Simulation summary

W2Ti2S7Se (P3m1) (+3% biaxial strain in the (0001) plane, other dimensions held) was studied in optB86b-vdW, where its near-Fermi-level density of states (DOS, window half-width ≈ 0.4 eV) equals 0.325 states/eV per atom.
Within PBEsol, Sc2IrPd (Cmmm) is found to have a near-Fermi-level density of states (DOS, window half-width ≈ 0.4 eV) of 0.570 states/eV per atom.
orthorhombic MnFe2Al3 (Cmmm, no. 65) was studied in PBEsol, where its near-Fermi-level density of states (DOS, window half-width ≈ 0.4 eV) equals 0.777 states/eV per atom, its polycrystalline shear modulus in the Voigt-Reuss-Hill approximation equals 76.79 GPa, its E_VRH equals 195.9 GPa, its highest zone-center phonon frequency of the computed cell equals 383.2 1/cm, its maximum atom-resolved spin moment equals 2.353 μ_B and its ν (Hill average) equals 0.276.
Within HSE06, rock salt indium monoselenide is found to have a near-Fermi-level density of states (DOS, window half-width ≈ 0.4 eV) of 0.395 states/eV per atom.
orthorhombic TiMoSi4C6 (Pmm2, no. 25) was studied in r²SCAN+SOC, where its near-Fermi-level density of states (DOS, window half-width ≈ 0.4 eV) equals 0.227 states/eV per atom.
monoclinic BaLaTeS (C2/m, no. 12) was studied in optB86b-vdW, where its near-Fermi-level density of states (DOS, window half-width ≈ 0.4 eV) equals 0.529 states/eV per atom.
CoNi3Cu2Sn2 (Fmmm) was studied in rVV10, where its near-Fermi-level density of states (DOS, window half-width ≈ 0.4 eV) equals 0.517 states/eV per atom.
CuAl2-type iron distannide was studied in WC (remark: not the ground state), where its near-Fermi-level density of states (DOS, window half-width ≈ 0.4 eV) equals 0.654 states/eV per atom, its electron spin polarization in an energy window around E_F equals -27.46 % and its maximum atom-resolved spin moment equals 1.814 μ_B. As measured, it has an ordered moment of 1.7 μB (for Fe, at 5 K).
Within SG4, W2CoIrNi2Si6 (Fmm2) is found to have a near-Fermi-level density of states (DOS, window half-width ≈ 0.4 eV) of 0.607 states/eV per atom and a mixing energy relative to WCoNiSi3 and WIrNiSi3 in the Pmm2 structure of 1.439 meV per atom.
Sc2ZrTiCu8 (I4/mmm) (on the lattice of Sc2ZrTiAg8) was studied in HSE06, where its near-Fermi-level density of states (DOS, window half-width ≈ 0.4 eV) equals 0.334 states/eV per atom, its electron spin polarization in an energy window around E_F equals 4.79 % and its maximum atom-resolved spin moment equals 1.234 μ_B.
Sc3Ir2Tl (P4/mmm) was studied in r2SCAN, where its near-Fermi-level density of states (DOS, window half-width ≈ 0.4 eV) equals 0.425 states/eV per atom and its highest zone-center phonon frequency of the computed cell equals 319.6 1/cm.
Ta2NbRu6Pt3 (C2/m) was studied in HSEsol, where its near-Fermi-level density of states (DOS, window half-width ≈ 0.4 eV) equals 0.465 states/eV per atom.
Within HSE06, monoclinic Y3Ga5O4 (C2, no. 5) is found to have a near-Fermi-level density of states (DOS, window half-width ≈ 0.4 eV) of 0.229 states/eV per atom.
tetragonal Mg5CdPt4Au2 (I4/mmm, no. 139) (under 5 GPa) was studied in PBEsol, where its near-Fermi-level density of states (DOS, window half-width ≈ 0.4 eV) equals 0.240 states/eV per atom.
FeRu3Pt4 (I4/mmm) was studied in PBEsol (remark: not the ground state; doubtful), where its near-Fermi-level density of states (DOS, window half-width ≈ 0.4 eV) equals 1.198 states/eV per atom, its maximum atom-resolved spin moment equals 3.055 μ_B and its mixing energy relative to FePt and RuPt in the P4/mmm structure equals 13.03 meV per atom.
Within vdW-DF3-opt2, tetragonal Co4NiPtGa6 (I4/mmm, no. 139) is found to have a near-Fermi-level density of states (DOS, window half-width ≈ 0.4 eV) of 0.438 states/eV per atom.